Benchmark for Tl2Nb6VCl18 (R-3)

### Volume
| source | value | notes |
|---|---|---|
| r²SCAN+U | 22.95 Å³/atom | calculated |
| experiment | 22.35 Å³/atom | diffraction |